1. HgClI (P-4m2): PET-OMat-S+D3(BJ) (machine-learned potential) enthalpy of formation -0.7 eV/atom
2. Ta3W2 (Fmmm): r²SCAN+rVV10 density of electronic states g(E) within roughly 0.2 eV on either side of the Fermi level 0.842 states/eV per atom
3. CaZn5 (P6/mmm): DFT-PBEsol enthalpy of formation -0.2 eV/atom; vs experiment: formation enthalpy -138.1 kJ/mol (ξ)
4. Au2InZn (P-6m2), at 0.5 GPa: CHGNet 0.3.0 (machine-learned potential) cell volume per atom 21 Å3/atom
5. Li4CaZnSn2 (R-3m): vdW-DF-cx cell volume per atom 19 Å3/atom
6. Ti4NbN5 (R-3m), -0.8% uniaxial strain along [0001]: PET-OMat-S (machine-learned potential) cell volume per atom 10 Å3/atom
7. Ca3NSb (Pm-3m): DFT-r2SCAN cell volume per atom 23 Å3/atom; vs experiment: volume 22.87 Å³/atom (diffraction)
8. Ti2CN (Pmm2), +2.4% biaxial strain in the (100) plane: PET-OMat-S (machine-learned potential) cell volume per atom 11 Å3/atom
9. Cu2GaInO4 (P-3m1), at 6 GPa: DFT-PBEsol volumetric change -4.003 %
10. CoGe2HfSi2 (R3m), -2% biaxial strain in the (11-20) plane: AM05 density of electronic states g(E) within roughly 0.2 eV on either side of the Fermi level 0.264 states/eV per atom, strain energy per atom 10.19 meV atom⁻¹, direction-averaged in-plane stress σip (positive for tension) -5.199 GPa
11. Ag2CdSe4Si (Fmm2): DFT-PBEsol energy relative to the ordered I-4 structure 8.708 meV atom⁻¹
12. ordered CoSi0.5Ge0.5 (P4/mmm), +1% uniaxial strain along [110]: DFT (LDA) cell volume per atom 11 Å3/atom
13. NbSe2Te2Y (P-6m2): rSCAN density of electronic states g(E) within roughly 0.2 eV on either side of the Fermi level 0.904 states/eV per atom
14. CdMg2O4Zn (P4/mmm), +1% biaxial strain in the (110) plane: DFT-PBEsol cell volume per atom 11 Å3/atom
15. VWSe4 (P-6m2): DFT (LDA) computed VBM–CBM gap 0.0 eV
16. ordered Ge2.5Si0.5N4 (I-4), +2% biaxial strain in the (001) plane: DFT-PBEsol me* 0.24 mₑ
17. TaBGe2 (R3m): PET-OMat-S (machine-learned potential) cell volume per atom 16 Å3/atom
18. ordered Mg0.25Zn0.75O (Amm2): DFT-PBEsol frequency of the lowest Γ-point optical mode (negative values denote imaginary frequencies) 51.40 1/cm
19. Al4As4In3P3 (R3m), +0.8% biaxial strain in the (0001) plane: DFT-PBEsol ε⊥ (normal to the (0001) plane) -0.452 %
20. InNPTl (R3m), at 3 GPa: DFT (LDA) D(EF) 0.184 states/eV per atom
21. SiGe3 (P-4m2): PET-OMat-S (machine-learned potential) enthalpy of formation 0.0 eV/atom
22. Co4PSb3Zr4 (P-43m): DFT-PBE C44 66.63 GPa, Poisson's ratio νH in the Hill approximation 0.267, aggregate compressional wave velocity VP 5.651 km s⁻¹, vt (polycrystal) 3.185 km s⁻¹, elastic-constant Debye temperature TD 402.0 K
23. MoSe4Ta, ultrathin sheet, +3% uniaxial strain in its plane, at right angles to a shortest lattice vector: DFT-PBE E_vac − EF 5.4 eV
24. Al3NAs2 (I-4m2): HSEsol computed VBM–CBM gap 1.0 eV
25. RbBi2 (Fd-3m): PBE+D3 cell volume per atom 38 Å3/atom
26. AlN3Ti2 (C2/m): DFT-PBE enthalpy of formation -1.4 eV/atom
27. AlAsIn2N2 (P3m1): DFT-r2SCAN density of electronic states g(E) within roughly 0.2 eV on either side of the Fermi level 0.179 states/eV per atom
28. FeCo2Ni (C2/m), -1.5% uniaxial strain along [010]: DFT-PBE cell volume per atom 11 Å3/atom
29. C3O8Sn (C2): DFT-PBEsol me* 0.70 mₑ
30. fluorite-type CoSi2 (Fm-3m), +1.2% uniaxial strain along [111]: DFT-PBEsol cell volume per atom 13 Å3/atom; vs experiment: unstrained CoSi2 (Fm-3m): volume 12.87 Å³/atom (diffraction)
31. ordered PtSe1.5Te0.5 (P-3m1): DFT-r2SCAN density of electronic states g(E) within roughly 0.4 eV on either side of the Fermi level 0.275 states/eV per atom
32. N2SnTi4Zn (P-6m2), -0.5% biaxial strain in the (0001) plane: optB86b-vdW cell volume per atom 14 Å3/atom